First-principles data

[HSE06+D3] Cs3Nb2AsSe11 [No. 9]: calculated E_g = 1.9 eV
[rev-vdW-DF2] marcasite-type FeSe2 [Pnnm]: net spin moment = 0.0 μB/atom
[rev-vdW-DF2] Cu2Sb-type dimanganese antimonide: unit-cell edge length a = 3.894 angstrom, c-axis length = 6.343 angstrom; vs experimental value: a = 4.078, c = 6.557 Å (tetragonal Cu2Sb-type)
[HSEsol] KSbSe2 [No. 2]: unit-cell edge length a = 6.413 angstrom, lattice parameter b = 6.418 angstrom, c-axis length = 12.366 angstrom, unit cell angle ∠(b, c) = 98.48 degrees, ∠(a, c) = 99.25 degrees, angle between the a and b axes = 102.38 degrees
[r²SCAN0] Ag6Mo10O33 [No. 2]: calculated lowest direct bandgap = 4.37 eV
[PBE0] pyrite-type manganese diselenide [No. 205]: atomic volume = 22 A^3/atom; vs experimental value: volume = 22.02 Å³/atom (diffraction)
[r²SCANh] rocksalt sodium chloride [No. 225] (remark: without LO-TO splitting): highest optical phonon frequency at Γ = 173 cm⁻¹; vs experimental value: NaCl (Fm-3m): highest zone-centre phonon = 164 cm⁻¹ (film, far-infrared transmission)
[HSEsol] hexagonal Pd2Ge: enthalpy of formation = -0.7 eV atom⁻¹
[LDA] D023 zirconium trialuminide: unit-cell edge length a = 3.953 angstrom, c-axis length = 17.049 angstrom; vs experimental value: a = 4.01, c = 17.3 Å (D0_23)
[LDA] Y2Fe14B [No. 136]: unit-cell edge length a = 8.248 angstrom, c-axis length = 11.453 angstrom; vs experimental value: a = 8.751 Å (298 K)
[AM05] K2AgVS4 [No. 70]: calculated E_g = 1.3 eV
[QSGW] LiSrBO3 [No. 14], r2SCAN-optimized structure: calculated E_g = 9.2 eV; vs experimental value: LiSrBO3 (P21/c): optical gap = 5.81 eV (powder, Gd-doped phosphor study, sol-gel, diffuse reflectance)
[optB88-vdW] hexagonal WC [P-6m2]: G_iso = 276 GPa, Young's modulus (isotropic average) = 667 GPa, orientation-averaged Poisson's ratio = 0.210, elastic constant C11 = 691 GPa, elastic constant C12 = 231 GPa, elastic constant C13 = 171 GPa; vs experimental value: shear modulus = 270 GPa (298 K), Young's modulus = 669 GPa (297 K), Poisson's ratio = 0.22 (hexagonal), C11 = 720 GPa (single crystal), C12 = 254 GPa (single crystal), C13 = 267 GPa (single crystal)
[LAK] Cs2ZnGe3Se8 [No. 19]: unit-cell edge length a = 7.731 angstrom, lattice parameter b = 12.991 angstrom, c-axis length = 18.102 angstrom; vs experimental value: a = 7.576, b = 12.619, c = 17.654 Å (293 K, diffraction, on the paper's own axes)
[OFR2] β-lead(II) fluoride: longitudinal velocity of sound = 3.71 km s⁻¹, shear wave velocity = 1.71 km s⁻¹, Debye temp. = 223 K; vs experimental value: longitudinal speed of sound = 3.407 km/s (fluorite, single crystal, 298 K, Hill average of single-crystal constants, resonance), transverse speed of sound = 1.72 km/s (fluorite, polycrystal), Debye temperature = 219 K (cubic)
[revPBE] TaNi3 [P21/m]: local spin moment on Ni = 0.00 μ_B
[revPBE] lithium perchlorate (LiClO4) [No. 62]: atomic volume = 14 A^3/atom; vs experimental value: volume = 11.91 Å³/atom (173 K, diffraction)
[LDA, Reuss's bound, as under hydrostatic pressure] diopside (calcium magnesium metasilicate) [No. 15]: bulk elastic modulus = 117 GPa; vs experimental value: bulk modulus = 116.4 GPa (diopside, 298 K, adiabatic)
[optB88-vdW] δ-vanadium nitride: atomic volume = 9 A^3/atom; vs experimental value: volume = 8.79 Å³/atom (diffraction)
[r²SCAN+D3, with HSE06's ε∞] trirutile cobalt tantalate: ε(0) = 31; vs experimental value: static permittivity = 29 (ceramic, at microwave frequency)
[PBEsol] Cs2ZnGe3S8 [P21/c] (remark: it relaxed far from the starting structure): enthalpy of formation = -0.7 eV atom⁻¹
[optB86b-vdW] Eu2ZnGe2OS6 [No. 113] (remark: in its own antiferromagnetic order): net spin moment = 0.0 μB/atom
[CAM-B3LYP] Bi2I4O13 [No. 19], r2SCAN-optimized structure: calculated E_g = 7.4 eV
[AFQMC] monoclinic lithium zirconate [No. 15], r2SCAN-optimized structure: energy required to separate the solid into free neutral atoms = 5.95 eV atom⁻¹
[MS2] cubic strontium fluoride: bulk elastic modulus = 75 GPa; vs experimental value: bulk modulus = 69.87 GPa (fluorite, 300 K, adiabatic, ultrasonic pulse)
[revPBE] FeB-type YPt: enthalpy of formation = -1.3 eV atom⁻¹; vs experimental value: formation enthalpy = -208 kJ/mol, or -1.078 eV/atom (powder, direct synthesis calorimetry at 1473 K)
[r²SCAN0] dicalcium cuprate (Ca2CuO3) [No. 71] (remark: in its own antiferromagnetic order): net spin moment = 0.0 μB/atom
[r²SCAN+D3] AuTeI [No. 14]: unit-cell edge length a = 7.308 angstrom, lattice parameter b = 7.696 angstrom, c-axis length = 7.315 angstrom, ∠(a, c) = 105.67 degrees; vs experimental value: a = 7.313, b = 7.624, c = 7.255 Å (crystal structure determination, on the paper's own axes)
[optB86b-vdW] antifluorite rubidium monoxide: atomic volume = 25 A^3/atom; vs experimental value: volume = 25.52 Å³/atom (diffraction)
[BEEF-vdW] barium zinc fluoride (BaZnF4) [No. 36]: bulk elastic modulus = 53 GPa
[AM05] skutterudite cobalt triarsenide [No. 204]: atomic volume = 17 A^3/atom; vs experimental value: volume = 17.26 Å³/atom (diffraction)
[LC-ωPBE] magnesium antimonide (Mg3Sb2) [No. 164], r2SCAN+rVV10 optimized structure: calculated lowest direct bandgap = 5.83 eV